compound, symmetry, case, method, result, experiment
calcite-type InBO₃, -, -, r2SCANh, calculated direct gap E_g^dir 5.06 eV; D_calc 5.54 g/cm³; decomposition energy ΔE_d (compound minus competing phases) -96 meV atom⁻¹, -
antiperovskite Ti3InC, Pm-3m, -, r2SCAN, G 98.3 GPa; Young's modulus E 244 GPa, -
Sr2Bi2O5, P21/m, -, HSE06, ΔH_f -1.95 eV atom⁻¹, -
chromium oxide Cr₃O₈, P1̄, -, r2SCAN+U, calculated VBM–CBM gap 0.85 eV, -
Cs₃Ba₂SbBr₄, R3̄m, -, r2SCAN+rVV10, D_calc 4.14 g/cm³; decomposition energy ΔE_d (compound minus competing phases) 40 meV atom⁻¹; cohesive energy per atom 3.48 eV atom⁻¹, -
LiVN2, P4/nmm, -, r2SCAN, decomposition energy ΔE_d (compound minus competing phases) 2 meV atom⁻¹, -
Ca₄SbAsO, I4mm, -, r2SCAN+rVV10, D_calc 3.69 g/cm³; decomposition energy ΔE_d (compound minus competing phases) 2 meV atom⁻¹; cohesive energy per atom 4.44 eV atom⁻¹, -
potassium lithium beryllium chloride KLiBe₂Cl₆, C2/c, NM calculation, PBE, calculated direct gap E_g^dir 5.80 eV, -
intermetallic LiMnAuAl, F4̄3m, -, r2SCAN, net magnetization 1.04 Bohr magnetons per atom, -
NbBAs, P6₃/mmc, -, PBE, D_calc 7.30 g/cm³; decomposition energy ΔE_d (compound minus competing phases) 1189 meV atom⁻¹; cohesive energy per atom 4.85 eV atom⁻¹; electronic density of states at the Fermi level N(E_F) 0.69 per eV per atom, -
Na₄NiOF₄, Pmmn, -, r2SCAN+U, mean atomic volume 11.4 A^3/atom, -
strontium hafnium oxide SrHfO₃, Imma, -, r2SCAN, mean atomic volume 13.7 A^3/atom, -
potassium copper fluoride K₂CuF₄, Cmce, -, PBE, net magnetization 0.14 Bohr magnetons per atom, -
MnP-type MoAs, Pnma, -, r2SCAN, mean atomic volume 16.3 A^3/atom, -
potassium titanium selenide K₂TiSe₃, Cmc2₁, -, PBE, D_calc 3.22 g/cm³; cohesive energy per atom 3.73 eV atom⁻¹, -
lithium niobium oxide LiNbO₂, P6̄m2, -, r2SCAN, ΔH_f -2.56 eV atom⁻¹, -
sodium lutetium fluoride NaLuF₄, P3, -, r2SCAN, ΔH_f -3.95 eV atom⁻¹, -
sodium titanium sulfide Na₂TiS₃, C2/m, -, HSE06, mean atomic volume 19.5 A^3/atom, -
lithium chromium vanadium oxide Li₂CrVO₄, C2/m, "gap: own, wavelength: 589, thickness: 500", r2SCAN+U with independent particles and r2SCAN+U's gap, electronic contribution to the relative permittivity at the independent-particle level 5.07, -
calcium europium selenide CaEu₃Se₄, Cmmm, -, r2SCAN+rVV10, maximum magnetic moment on an individual atom 6.85 μ_B; magnetization 1.11 T; Fermi-level spin polarization magnitude 97 %; min(E_non-FM) − E_FM 12 meV per magnetic atom, -
BaAl(BO₃)F₂, P6₃/m, -, r2SCAN+rVV10, compression modulus 85 GPa, -
intermetallic RhPdZn₂, Fm3̄m, -, r2SCAN, calculated VBM–CBM gap 0.00 eV, -
CuBeP, F-43m, -, PBE, mean atomic volume 12.8 A^3/atom, -
RbGeSi₂As₃, Cmc2₁, -, r2SCAN, G 16 GPa; Young's modulus E 40 GPa, -
orthorhombic BaF2, Pnma, -, PBE, mean atomic volume 18.6 A^3/atom, BaF2 (Fm-3m): volume = 19.86 Å³/atom (diffraction)
cadmium gallium aluminum telluride CdGaAlTe₄, I4̄, -, HSE06, calculated VBM–CBM gap 2.32 eV, -
TiSeS₂, P2₁/m, -, HSE06, calculated VBM–CBM gap 1.11 eV, -
Ta₄C₃N, P6₃/mmc, -, r2SCAN, net magnetization 0.00 Bohr magnetons per atom, -
intermetallic GdPtCu₂Zn₂, Cm, -, r2SCAN+rVV10, net magnetization 0.00 Bohr magnetons per atom, -
lutetium copper sulfide LuCuS₂, P3m1, -, HSE06 with spin-orbit coupling, calculated VBM–CBM gap 2.40 eV, -
GaO(OH), I4₁md, -, r2SCAN, calculated VBM–CBM gap 3.71 eV, "GaO(OH) (Pnma): band gap = 4.9 eV (nanostructure, UV-vis absorption)"
strontium calcium manganese oxide Sr₂Ca₂Mn₃O₉, Imm2, -, r2SCAN, maximum magnetic moment on an individual atom 3.92 μ_B; magnetization 0.00 T; min(E_non-FM) − E_FM -151 meV per magnetic atom, -